Calculated properties

| compound | space group | case | theory | V/N [Å3/atom] | experiment |
|---|---|---|---|---|---|
| cubic Ti | Im-3m, cubic | 20 GPa | GFN1-xTB (tight binding) | 15.9 | Ti (Im-3m) at ambient pressure: volume 17.68 Å³/atom (298 K, diffraction) |
| orthorhombic Ni2Si | Pnma, orthorhombic | +0.5% strain applied along the [001] axis | DFT-PBEsol | 10.6 | unstrained Ni2Si (Pnma): volume 10.92 Å³/atom (diffraction) |
| α-Ga2O3 | - | under biaxial strain of +1% in the (0001) plane | DFT-PBE | 10.2 | unstrained Ga2O3 (C2/m): volume 10.44 Å³/atom (273 K, diffraction) |
| trigonal Zn2HgS3 | P3m1, trigonal | under biaxial strain of -1% in the (0001) plane | Stillinger-Weber (force field) | 21.3 | - |